Calculated properties

According to GGA-PBEsol, Ba2Nb5O9 in P4/mmm (+2.25% biaxial strain in the (100) plane) has a density of states within about 0.4 eV of the Fermi level of 0.222 states/eV per atom, an energy relative to the unstrained cell of 16.60 meV/atom and a mean in-plane stress, positive in tension of 8.602 GPa.
According to r²SCAN, YIn2AlP4 in I4/mmm has a density of states within about 0.2 eV of the Fermi level of 0.262 states/eV per atom.
At the LC-ωPBE level, PF3 in Ama2 (-0.75% biaxial strain in the (100) plane) shows a calculated smallest direct gap of 13.40 eV.
At the GGA-PBEsol level, TiAg in Pm-3m shows a volume of 16.9 Å³ per atom. Experimentally, TiAg (P4/mmm) has a volume of 17.17 Å³/atom (diffraction).
According to LDA, ZrMo5 in Cmmm has a density of states within about 0.2 eV of the Fermi level of 0.508 states/eV per atom.
At the r²SCAN level, AlSiO3 in P-31m shows a volume of 10.7 Å³ per atom.
According to r²SCAN, LaAuGa in P63/mmc has a density of states within about 0.2 eV of the Fermi level of 0.609 states/eV per atom.
At the MS1 level, ordered Mg0.5Cd0.5S in P3m1 (-1% (10-10) biaxial strain) shows a mean electron effective mass of 0.23 electron masses.
According to GGA-PBEsol, ordered Si0.5Ge0.5 in P-6m2 (+1.5% (10-10) biaxial strain) (remark: without LO-TO splitting) has a highest zone-center phonon frequency of 445 cm⁻¹. As measured, Si0.5Ge0.5 (diamond-type random alloy, Fd-3m) has a highest zone-centre phonon of 490 cm⁻¹ (film, 300 K, Raman scattering).
At the r²SCAN level, vanadium monosulfide (VS) in I41md (with the lattice vectors of NbS) shows a density of states within about 0.2 eV of the Fermi level of 1.058 states/eV per atom, a mean Fermi velocity of 2.231 10⁵ m/s, a shear modulus (Hill average) of 63.01 GPa, a Young's modulus (Hill average) of 147.0 GPa, an elastic constant C11 of 188.4 GPa and an elastic constant C12 of 10.91 GPa.
According to mBEEF, Sc2RuFeO6 in P4/mmm has a net magnetic moment of 0.59 μB per atom.
At the PET-OMAD-S (machine-learned potential) level, InGaAl4Sb4P2 in Cm shows a lowest optical phonon at the zone centre (negative if imaginary) of 38.41 cm⁻¹.
At the r²SCAN level, PbSrInSbO6 in F-43m shows a volume of 13.6 Å³ per atom.
According to PET-OMat-S (machine-learned potential), GaAlB2As4 in P1 has a volume of 18.7 Å³ per atom.
According to BEEF-vdW, Nb2Os3Sn2 in R3m (remark: doubtful: the gap is so narrow that the bands may be crossed or inverted) has a calculated smallest direct gap of 0.747 eV.
At the r²SCAN level, BaVMnP2 in I-4m2 (remark: doubtful: the cells may be in different spin or electronic states, so their differences needn't come from the stated change) shows a formation energy of -0.96 eV per atom.